Computed values

Q: What does HSE06 give for PbMgSSe (R3m, No. 160)?
A: The calculated band gap is 1.29 eV.

Task: estimate the HSE06 result for ordered Mg₀.₈Zn₀.₂S (R3m, No. 160).
Answer: calculated band gap 3.86 eV

Q: What does HISS give for CuPtAg₄ (C2/m, No. 12)?
A: The calculated band gap is 0.00 eV.

Task: estimate the DD-r2SCANH result for ordered Hg₀.₅Cd₀.₅C₂N₂S₂ (I4̄, No. 82).
Answer: calculated band gap 4.80 eV
Measurements on Hg0.5Cd0.5C2N2S2 (I-4) find a band gap of 3.27 eV.

Q: What does HSE06 give for α-SnS (Pnma) (+1% biaxial strain in the (100) plane)?
A: The calculated band gap is 1.54 eV.
In experiments on unstrained SnS (Pnma), the band gap is 1.06 eV (single crystal, XPS and inverse photoemission).

Q: What does r2SCAN give for ordered InAs₀.₂₅P₀.₇₅ (Pm3̄m, No. 221) (-2% uniaxial strain along [110])?
A: The calculated band gap is 0.00 eV.

Task: estimate the LDA (VWN) result for Ir₇Zn (Fm3̄m, No. 225).
Answer: calculated band gap 0.00 eV

Task: estimate the BEEF-vdW result for Li3Ga (Fm-3m) (at 3 GPa).
Answer: calculated band gap 0.00 eV

Q: What does TPSSh give for Cd₂MgS₂Te (P3m1, No. 156)?
A: The calculated band gap is 0.93 eV.

Q: What does mBJ give for CaAl₂Te₄ (Cccm, No. 66)?
A: The calculated band gap is 1.92 eV.

Task: estimate the PBE0@PBE result for B1 ZnO.
Answer: calculated band gap 3.44 eV
As measured, ZnO (wurtzite, P63mc) has a band gap of 3.37 eV (bulk).

Task: estimate the GW (G0W0@r2SCAN) result for CdZnGeO₄ (Imma, No. 74) (on the lattice of CdZnSnO4).
Answer: calculated band gap 1.61 eV